Simulation summary

## monoclinic potassium scandium cadmium fluoride (KScCd2F8) [Cm]
WC results
ΔHf: -2.81 eV atom⁻¹

## tetragonal SnSi3Se8 [P-4]
DFT-PBEsol results
ΔHf: -0.37 eV atom⁻¹

## orthorhombic SnHf2GeO8 [Immm]
DFT-PBE results
a: 6.313 Å
length of lattice vector b: 6.736 Å
lattice constant c: 6.789 Å
crystal density: 7.780 g cm⁻³
mean nearest-neighbour distance: 1.997 Å
minimum distance from Sn to its nearest neighbors: 2.040 Å

## trigonal gold bismuth aluminum oxide (Au2BiAlO4) [P-3m1]
DFT-r2SCAN results
directionally averaged hole effective mass (harmonic mean): 0.461 m₀

## monoclinic strontium hafnium zinc antimonide (SrHfZn4Sb4) [P2/m]
MACE-MPA-0 (machine-learned potential) results
remark: doubtful: it relaxed to a cell whose proportions differ from the given one's by over 8%; without LO-TO splitting
highest-frequency Γ mode without LO–TO splitting: 173 cm-1

## trigonal GaInPSb [P3m1], +1.5% [1-100]/[11-20] shear strain
DFT-PBEsol results
mean nearest-neighbour distance: 2.545 Å
minimum distance from Ga to its nearest neighbors: 2.494 Å
longest Ga–neighbour distance in the first coordination sphere: 2.656 Å

## trigonal magnesium zinc oxide (MgZnO2) [P3m1], -1% (0001) biaxial strain
DFT-PBE results
a: 3.267 Å
lattice constant c: 5.260 Å
crystal density: 4.156 g cm⁻³
mean nearest-neighbour distance: 1.988 Å
minimum distance from Mg to its nearest neighbors: 1.975 Å
longest Mg–neighbour distance in the first coordination sphere: 1.998 Å

## vacancy-ordered double perovskite WCs2Cl6
DFT-PBE results
ν (Hill average): 0.291
isotropic aggregate VP: 1.942 km s⁻¹
polycrystalline shear wave velocity: 1.054 km s⁻¹
Debye temperature (elastic): 109.4 K

## hexagonal zirconium nickel silicide (ZrNi6Si6) [P6/mmm], uniaxially strained by +0.75% along [0001]
DFT-r2SCAN results
DOS within ~0.4 eV of EF: 0.544 states/eV per atom
strain energy per atom: 0.889 meV/atom
uniaxial stress (tension positive): 3.027 GPa

## trigonal gallium aluminum nitride (GaAl2N3) [P3m1], +1.5% [11-20]/[1-100] shear strain
DFT-PBEsol results
mean nearest-neighbour distance: 1.899 Å
minimum distance from N to its nearest neighbors: 1.887 Å
longest N–neighbour distance in the first coordination sphere: 1.955 Å

## monoclinic W4S3Se5 [Pm], +2.4% [010]/[001] shear strain
GFN1-xTB (tight binding) results
directionally averaged hole effective mass (harmonic mean): 0.725 m₀
strain energy per atom: 0.506 meV/atom
shearing stress (τ): 0.368 GPa

## α-GeSe [Pnma], -2% biaxial strain in the (100) plane
rVV10 results
computed band gap: 0.44 eV
experiment: unstrained GeSe (Pnma): band gap = 1.0 eV (single crystal, optical absorption)

## tetragonal lanthanum yttrium aluminum oxide (LaYAl2O6) [P4/mmm], uniaxial ε_[001] = +1.6%, ε⊥ = 0
DFT-PBEsol results
mean nearest-neighbour distance: 2.023 Å
minimum distance from Al to its nearest neighbors: 1.864 Å
longest Al–neighbour distance in the first coordination sphere: 1.889 Å

## monoclinic SnSiO4 [P2]
DFT-PBEsol results
ΔHf: -2.05 eV atom⁻¹

## monoclinic copper indium aluminum oxide (Cu3In2AlO6) [C2/m]
SevenNet-0 (machine-learned potential) results
remark: without LO-TO splitting
highest-frequency Γ mode without LO–TO splitting: 665 cm-1

## cubic TiHfBiLiO6 [F-43m], pressurized to 6 GPa
DFT-PBEsol results
computed band gap: 1.40 eV

## CuMnSb [I-4m2], +1% biaxial strain in the (001) plane
MACE-MPA-0 (machine-learned potential) results
average volume per atom: 19.2 Å3/atom

## Pb3SiO [Pm-3m]
DFT-r2SCAN results
remark: doubtful
DOS within ~0.2 eV of EF: 0.196 states/eV per atom

## cubic ZrOS [F-43m]
GW (G₀W₀@LDA) results
computed band gap: 1.92 eV

## orthorhombic scandium indium nitride (Sc3InN4) [Cmmm]
GW (G₀W₀@PBE) results
computed band gap: 1.71 eV

## monoclinic lutetium scandium tantalum oxide (LuScTa2O8) [P2], uniaxially strained by +0.75% along [001]
SevenNet-0 (machine-learned potential) results
strain energy per atom: 0.413 meV/atom
uniaxial stress (tension positive): 1.441 GPa

## hexagonal TaSi2, uniaxial ε_[1-100] = +3%, ε⊥ = 0
DFT-PBEsol results
DOS within ~0.2 eV of EF: 0.358 states/eV per atom
strain energy per atom: 14.35 meV/atom
uniaxial stress (tension positive): 10.24 GPa

## tetragonal Li2YB2C [I4/mmm]
DFT-PBEsol results
DOS within ~0.2 eV of EF: 0.324 states/eV per atom

## moissanite-6H (SiC), uniaxially strained by +1% along [11-20]
MEAM (force field) results
strain energy per atom: 1.146 meV/atom
uniaxial stress (tension positive): 3.532 GPa

## FeSe [P63/mmc], -1.5% uniaxial strain along [1-100]
DFT-PBEsol results
DOS within ~0.2 eV of EF: 1.046 states/eV per atom
Fermi velocity averaged over the Fermi surface: 2.677 10⁵ m/s
electron spin polarization in an energy window around EF: -36.76 %
highest spin moment of any atom: 1.725 Bohr magnetons
strain energy per atom: 1.113 meV/atom
uniaxial stress (tension positive): -1.632 GPa

## D022 Al3Ta
PET-OMAD-S (machine-learned potential) results
ΔHf: -0.31 eV atom⁻¹
experiment: formation enthalpy = -26.1 kcal/mol (298 K)

## lithium copper bromide (LiCuBr2), two-dimensional crystal, +0.5% in-plane uniaxial strain perpendicular to the shortest lattice vector
DFT (LDA) results
remark: doubtful: the reference from which the result counts may be unsound
ionization potential (IP): 5.67 eV

## C15 Pt2Ca [Fd-3m], pressurized to 1.5 GPa
MACE-MPA-0 (machine-learned potential) results
average volume per atom: 18.8 Å3/atom

## Bi2SbAsSe3Te3, sheet, -2% biaxial strain in its plane
DFT-PBE results
remark: doubtful
ionization potential (IP): 5.28 eV

## orthorhombic tungsten molybdenum oxide (WMoO6) [Amm2]
rev-vdW-DF2 results
ΔHf: -2.14 eV atom⁻¹

## trigonal magnesium zinc sulfide (MgZn3S4) [P3m1], +1% (0001) biaxial strain
DFT-PBEsol results
out-of-plane strain normal to (0001): -0.680 %

## tetragonal barium rhodium silver arsenide (BaRhAgAs2) [I-4m2], +1.5% (001) biaxial strain
DFT-PBE results
out-of-plane strain normal to (001): -3.212 %